According to DFT (PBEsol), δ-MoN (space group P63mc) (-1% biaxial strain in the (0001) plane) has a volume of 10 A^3/atom. Experiment gives unstrained MoN (P63mc) a volume of 10.01 Å³/atom (diffraction).